First-principles data

With hybrid DFT (HSE06), we obtain for the cesium tin mercury telluride Cs₂SnHg₂Te₄ (C2/m) a volume of 38.9 Å3/atom.

With rVV10, we obtain for a neutral S vacancy defect (v_S) (site 2 of 6) in tantalum tungsten sulfide TaW₂S₆ (Cm) (27-atom cell, from the pure elements) a defect formation energy of 3.21 eV.

With DFT (r2SCAN), we obtain for the (101̄0) face of Nb-V-Mo compound Nb₄V₂Mo₃ (P3̄m1) (15.5 Å film) a surface formation energy of 2.84 J/m2.

Calculations on Bi replacing Te (Bi_Te) (site 2 of 2) in BaSrAg₂Te₂F₂ (P4mm) (1 in 8) with Hartree-Fock yield a largest single-site spin moment (m_max) of 0.414 Bohr magnetons.

Calculations on Se replacing Ge (Se_Ge) in post-perovskite magnesium metagermanate (Cmcm) (1 in 6) with DFT (r2SCAN) yield a theoretical largest energy gap near the Fermi level of 2.998 eV and a theoretical gap between the highest occupied and lowest unoccupied levels of 2.998 eV. When undoped MgGeO3 (Pbca) is measured, the optical gap is 5.68 eV (polycrystal, 295 K, diffuse reflectance).

Calculations on the (101̄0) face of Sc-Zr-Ru compound ScZr₃Ru₄ (R3̄m) (3.9 Å film) with DFT (r2SCAN) yield a vacuum work function of 3.47 eV.

With DFT-PBEsol, we obtain for a neutral Ga vacancy defect (v_Ga) (site 4 of 4) in In₂Ga₄P₅Sb (Cm) (36-atom cell, from the pure elements) a defect formation energy of 3.82 eV.

With DFT (LDA), we obtain for Ca₂GeS₄ (Fddd) (remark: doubtful: it includes the strain energy of another functional's geometry) a ΔHf of -1.46 eV atom⁻¹.

With hybrid DFT (HSE06), we obtain for Zn replacing Hg (Zn_Hg) in Hg₂As₃Br (C2/c) (1 in 12) (remark: doubtful: it includes the strain energy of another functional's geometry) an energy of substitution of -0.51 eV.

Calculations on Li substituting for Ag in AgAl4 (I4/mmm) (1 in 5) with vdW-DF2 yield an energy of substitution of -0.90 eV.

With PBEsol+D3, we obtain for BaCF(010) surface (C2/m) (4.3 Å film) (remark: doubtful: it includes the strain energy of another functional's geometry) a surface formation energy of 0.61 J/m2.

Calculations on the titanium ruthenium silicide TiRu₆Si₅ (Cmmm) with r2SCAN+SOC yield a near-Fermi-level density of states (DOS, window half-width ≈ 0.4 eV) of 0.172 states/eV per atom.

With hybrid DFT (HSE06), we obtain for a neutral native Cd interstitial (Cdᵢ) in cadmium sulphide (CdS) (P6₃mc) (32-atom cell) a theoretical largest energy gap near the Fermi level of 0.863 eV and a theoretical gap between the highest occupied and lowest unoccupied levels of 0.340 eV. As measured, undoped CdS (phase not stated) has a band gap of 2.42 eV (direct, bulk).

With DFT-PBEsol, we obtain for a neutral Si vacancy defect (v_Si) (next to 3 Ge and 1 Si) in Sn₄GeSi₃ (R3m) (32-atom cell, from the pure elements) a defect formation energy of 1.49 eV.

With hybrid DFT (HSE06), we obtain for the (101̄0) face of hafnium gallium antimonide Hf₆GaSb₂ (P6̄2m) (19.4 Å film) a vacuum work function of 3.79 eV.

With DFT-PBEsol, we obtain for Mo replacing Sr (Mo_Sr) (12-fold site) in Ruddlesden–Popper Sr₃Ti₂O₇ (I4/mmm) (1 in 12) (remark: doubtful: the moment doesn't fit the electron count, so bands are partly filled on this k-mesh) a theoretical largest energy gap near the Fermi level of 1.966 eV and a theoretical gap between the highest occupied and lowest unoccupied levels of 0.000 eV. In experiments on undoped Sr3Ti2O7 (I4/mmm), the band gap is 3.44 eV (powder, 295 K, diffuse reflectance).

Calculations on the La-Pd-Zn-Ga compound LaPd₄Zn₇Ga (Cm) (far pair) with HSEsol (remark: doubtful: the cells may differ in a second way, such as a distortion that only some of them made, so their differences needn't come from the stated change) yield a near-Fermi-level density of states (DOS, window half-width ≈ 0.4 eV) of 0.380 states/eV per atom.

With HSE12+SOC, we obtain for a 2D sheet of HgPF₆Br (P1) (1 layer) an electron band mass of 0.46 m_0.

Calculations on Cu replacing Mg (Cu_Mg) in normal spinel magnesium aluminum oxide (25% Cu) with HLE17 yield a total spin moment ms of the cell of 0.999 Bohr magnetons and a largest single-site spin moment (m_max) of 0.614 Bohr magnetons.

Calculations on Pb substituting for As in SrFe2PAs (I4mm) (1 in 5) with PET-OMat-S (machine-learned potential) yield an energy of substitution of 2.33 eV.

Calculations on Ti replacing Bi (Ti_Bi) in eulytine (bismuth orthosilicate) (1 in 8) with DFT (r2SCAN) yield a theoretical gap between the highest occupied and lowest unoccupied levels of 1.122 eV.

With hybrid DFT (HSE06), we obtain for the barium yttrium niobium oxide Ba₃YNb₂O₉ (P3̄m1) a near-Fermi-level density of states (DOS, window half-width ≈ 0.4 eV) of 0.209 states/eV per atom.

Calculations on Zr2TiIn (P4/mmm) with DFT (r2SCAN) yield a lattice parameter a of 4.383 Å and a cell length c of 4.346 Å.

Calculations on the (010) surface of VIr5 (Cmmm) (11.4 Å film) with DFT (r2SCAN) yield a mean NN distance of 2.596 Å, a vertical distance between the film's topmost and bottommost nuclei of 9.282 Å and a minimum atomic pair distance r_min of 2.536 Å.